Computed values

| crystal | space group | theory | result | measured |
|---|---|---|---|---|
| Cd1 F8 Y2 | C2/m | r2SCAN shifted to the HSE06 gap | refractive index at 589 nm for light polarized at 37° to a 1.57; principal index of refraction at λ = 589 nm with vibration direction 17° from c 1.60; real part of the refractive index for E ∥ b at 589 nm 1.60 | - |
| Al1 Na1 O8 S2 | C2/m | r2SCAN shifted to the HSE06 gap | RI at 589 nm (almost normal to the bc plane) 1.57; real part of the refractive index for E ∥ b at 589 nm 1.58; principal index of refraction at λ = 589 nm with vibration direction 5° from c 1.60 | - |
| Ba2PuO5(OH) | P1 | r2SCAN shifted to the HSE06 gap | refractive index at 589 nm for light polarized at 51° to a 2.02; refractive index n at 11° from [010] (λ = 589 nm) 2.10; principal index of refraction at λ = 589 nm with vibration direction 18° from c 2.11 | - |
| aeschynite-type YCrWO₆ | - | r2SCAN+U shifted to the HSE06 gap | real part of the refractive index for E ∥ a at 589 nm 2.22; real part of the refractive index for E ∥ b at 589 nm 2.26; nc(589 nm) 2.34 | - |
| La2 N6 Np1 Pu1 | P2₁/c | r2SCAN shifted to the HSE06 gap | principal index of refraction at λ = 589 nm with vibration direction 48° from c 3.26; real part of the refractive index for E ∥ b at 589 nm 3.33; refractive index at 589 nm for light polarized at 14° to a 3.51 | - |
| I4 K1 Rb1 Tl2 | P2/m | r2SCAN shifted to the HSE06 gap + SOC | refractive index n for 589 nm light polarised normal to (001) 2.12; real part of the refractive index for E ∥ b at 589 nm 2.14; real part of the refractive index for E ∥ a at 589 nm 2.14 | - |
| In2 O6 Sn1 Sr1 | R3̄ | r2SCAN shifted to the HSE06 gap | refractive index at 589 nm (E ⊥ c) 1.89; nc(589 nm) 1.80 | - |
| TlCrPa2O8 | Cmmm | r2SCAN shifted to the HSE06 gap | real part of the refractive index for E ∥ a at 589 nm 2.22; real part of the refractive index for E ∥ b at 589 nm 2.12; nc(589 nm) 2.31 | - |
| As2 Cs1 K1 Mg2 | P4mm | r2SCAN+rVV10 shifted to the HSE06 gap | refractive index at 589 nm (E ⊥ c) 2.96; nc(589 nm) 2.89 | - |
| Mg3ReH7 | P63/mmc | r2SCAN shifted to the HSE06 gap | refractive index at 589 nm (E ⊥ c) 2.25; nc(589 nm) 2.20 | - |
| As2 Fe1 O8 Sc1 | I4̄m2 | r2SCAN+U shifted to the HSE06 gap | refractive index at 589 nm (E ⊥ c) 2.00; nc(589 nm) 2.14 | - |
| O8 Re2 Sr1 | P3̄m1 | r2SCAN+rVV10 shifted to the HSE06 gap | refractive index at 589 nm (E ⊥ c) 1.93; nc(589 nm) 1.94 | - |
| BiBS3O12 | C2/c | r2SCAN shifted to the HSE06 gap + SOC | real part of the refractive index for E ∥ b at 589 nm 1.71; RI at 589 nm (almost normal to the bc plane) 1.72; principal index of refraction at λ = 589 nm with vibration direction 4° from c 1.75 | - |
| Hg1 I2 Pb2 S2 | C2/m | r2SCAN+rVV10 shifted to the HSE06 gap | nc(589 nm) 2.83; real part of the refractive index for E ∥ b at 589 nm 2.92; refractive index at 589 nm normal to the bc plane 2.92 | - |
| Br6 K2 Li1 Sb1 | R3̄ | r2SCAN+rVV10 shifted to the HSE06 gap | refractive index at 589 nm (E ⊥ c) 2.16; nc(589 nm) 2.14 | - |
| Br6 Ce1 K1 Li2 | R3 | r2SCAN+U shifted to the HSE06 gap | refractive index at 589 nm (E ⊥ c) 1.70; nc(589 nm) 1.69 | - |
| F9 Na1 Np2 | Pnma | r2SCAN shifted to the HSE06 gap | real part of the refractive index for E ∥ a at 589 nm 1.64; real part of the refractive index for E ∥ b at 589 nm 1.62; nc(589 nm) 1.61 | - |
| Ba1 Br6 Cd1 Hg1 | P312 | r2SCAN+rVV10 shifted to the HSE06 gap | refractive index at 589 nm (E ⊥ c) 2.00; nc(589 nm) 1.99 | - |
| Cl6 Mg1 Mn1 Na1 | C2/c | r2SCAN+U shifted to the HSE06 gap | refractive index at 589 nm for light polarized at 35° to a 1.64; principal index of refraction at λ = 589 nm with vibration direction 37° from c 1.96; real part of the refractive index for E ∥ b at 589 nm 2.06 | - |
| Bi2 Cl1 Ir1 Se4 | C2/m | r2SCAN+rVV10 shifted to the HSE06 gap | principal index of refraction at λ = 589 nm with vibration direction 43° from c 3.98; refractive index at 589 nm for light polarized at 18° to a 4.34; real part of the refractive index for E ∥ b at 589 nm 5.20 | - |
| LiNO3 | R-3c | r2SCAN shifted to the HSE06 gap | refractive index at 589 nm (E ⊥ c) 1.82; nc(589 nm) 1.43 | refractive index 1.735 (at 589 nm, in the basal plane), refractive index 1.429 (powder, at 589 nm, along c, grain immersion in white light) |
| Mg1 Rb2 Se6 Zr2 | C2/m | r2SCAN+rVV10 shifted to the HSE06 gap | refractive index n for 589 nm light polarised normal to (001) 2.53; real part of the refractive index for E ∥ a at 589 nm 3.08; real part of the refractive index for E ∥ b at 589 nm 3.11 | - |
| F8 Li2 Np1 | I4/mmm | r2SCAN shifted to the HSE06 gap | refractive index at 589 nm (E ⊥ c) 1.70; nc(589 nm) 1.78 | - |
| Mg1 Mn1 O6 V2 | C2/c | r2SCAN+U shifted to the HSE06 gap | principal index of refraction at λ = 589 nm with vibration direction 32° from c 2.29; real part of the refractive index for E ∥ b at 589 nm 2.43; refractive index at 589 nm for light polarized at 41° to a 2.69 | - |